Task: estimate the rev-vdW-DF2 result for sodium tin bromide (P1, No. 1) (Cm-type order, 14% pairs of dissimilar atoms).
Answer: ρ$_{calc}$ 4.171 g cm⁻³ and avg. NN distance r$_{NN}$ 2.918 Å

Task: estimate the PBEsol+D3(BJ)-ATM+SOC result for C2H5NO2 (P1) (at 4 GPa).
Answer: mean atomic volume 7 A^3/atom
Experimentally, C2H5NO2 (P1) at ambient pressure has a volume of 7.68 Å³/atom (100 K, diffraction).

Q: What does PBEsol give for TaMnIr$_{6}$ (P4/mmm, No. 123) (spiral order, spins rotating in 120° steps) (remark: doubtful)?
A: The energy relative to the ferromagnetically initialized state is 62.04 meV per Mn atom.

Task: estimate the r2SCAN result for Mn$_{5}$Co$_{6}$Si (Immm, No. 71).
Answer: mean density of states in a window of roughly ±0.4 eV centred on E$_{F}$ 0.543 states/eV per atom, spin polarization P close to the Fermi level 78.68 % and largest local magnetic moment (spin contribution) 3.098 Bohr magnetons